## cuprostibite (Cu$_2$Sb)
AM05 results
mean atomic volume: 15.8 Å³/atom
experiment: volume 16.28 Å³/atom (diffraction)

## chalcopyrite ZnSiP2 [I-42d]
DFT-HSE06 results
high-frequency dielectric constant: 8.86
experiment: electronic permittivity 9.68 (along c, 300 K, infrared reflectivity)

## rock-salt LaP [Fm-3m]
LAK results
calculated minimum direct band gap: 0.69 eV

## rock-salt TiN [Fm-3m]
rev-vdW-DF2 results
remark: the same as without the splitting, since it is a metal in rev-vdW-DF2
highest vibrational frequency at Γ including longitudinal-transverse optical splitting: 526 cm^-1

## rock-salt BaSe, r2SCAN+rVV10 optimized structure
r²SCAN0 results
calculated minimum direct band gap: 3.95 eV
experiment: smallest direct gap 3.66 eV (NaCl type, single crystal, 2 K, direct gap at X point)

## BaLa2In2Se7 [Pbam]
revTPSS results
unit-cell edge length a: 12.150 Å
b-axis length: 12.890 Å
c: 4.221 Å

## antifluorite Mg$_2$Si
optB86b-vdW results
remark: without LO-TO splitting
maximum zone-center phonon frequency (no LO-TO splitting): 277 cm^-1
experiment: highest zone-centre phonon 266.9 cm⁻¹ (300 K, infrared-active TO mode)

## KFeO2 [Pbca]
DFT (LDA) results
unit-cell edge length a: 5.378 Å
b-axis length: 10.823 Å
c: 15.572 Å
experiment: a = 5.577, b = 11.227, c = 15.89 Å (diffraction, on the paper's own axes)

## L12 Pd$_3$Fe
BLYP results
site-resolved spin magnetic moment of Fe: 3.33 Bohr magnetons
site-resolved spin magnetic moment of Pd: 0.34 Bohr magnetons
experiment: ordered moment 2.7 μB (Cu3Au type, for Fe), ordered moment 0.51 μB (Cu3Au type, for Pd, ordered state)

## CrS [C2/c]
LAK results
formation energy from the elements: -0.90 eV/atom
experiment: formation enthalpy -0.8066 eV/atom (monoclinic, 298 K)

## tetragonal PtS [P4$_2$/mmc, No. 131]
DFT-HSE06 results
unit-cell edge length a: 3.507 Å
c: 6.058 Å
experiment: a = 3.47, c = 6.12 Å (cooperite)

## D022 Al$_3$Ti
HSEsol results
formation energy from the elements: -0.44 eV/atom
experiment: formation enthalpy -142.3 kJ/mol (γ)

## orthorhombic V$_4$KO$_{10}$ [Cmcm, No. 63]
LAK results
formation energy from the elements: -2.59 eV/atom

## CoPS3 [C2/m]
MS2 results
site-resolved spin magnetic moment of Co: 0.87 Bohr magnetons
experiment: ordered moment 3.36 μB (monoclinic layered, single crystal, for Co, 4 K, single-crystal neutron diffraction)

## Th7Rh3 [P63mc]
DFT (LDA) results
formation energy from the elements: -0.54 eV/atom
experiment: formation enthalpy -757.3 kJ/mol (hexagonal, 298 K)

## MnI2 [P-3m1]
r²SCAN+D4 results
mean atomic volume: 34.0 Å³/atom

## Al$_2$ZnO$_4$ spinel
r²SCAN+D3 results
unit-cell edge length a: 8.054 Å
experiment: a = 8.091 Å (diffraction)

## C40 VSi$_2$ [P6$_4$22, No. 181]
revPBE results
mean atomic volume: 12.9 Å³/atom
experiment: volume 12.82 Å³/atom (diffraction)

## ceria (CeO2) [Fm-3m]
LAK results
formation energy from the elements: -3.71 eV/atom
experiment: formation enthalpy -3.7612 eV/atom (298 K)

## α-MnS [Fm-3m]
r²SCAN0 results
mean atomic volume: 17.8 Å³/atom
experiment: volume 17.82 Å³/atom (diffraction)

## rock-salt YS [Fm$\bar{3}$m, No. 225]
DFT-HSE06 results
formation energy from the elements: -2.18 eV/atom

## body-centered cubic V
revTPSS results
site-resolved spin magnetic moment of V: 0.00 Bohr magnetons

## Heusler SnVNi$_2$
AM05 results
site-resolved spin magnetic moment of V: 0.78 Bohr magnetons

## fluorite CdF$_2$ [Fm$\bar{3}$m, No. 225]
DFT (LDA) results
static k value: 7.9
experiment: static permittivity 8.33 (300 K, at 0.1-10 MHz)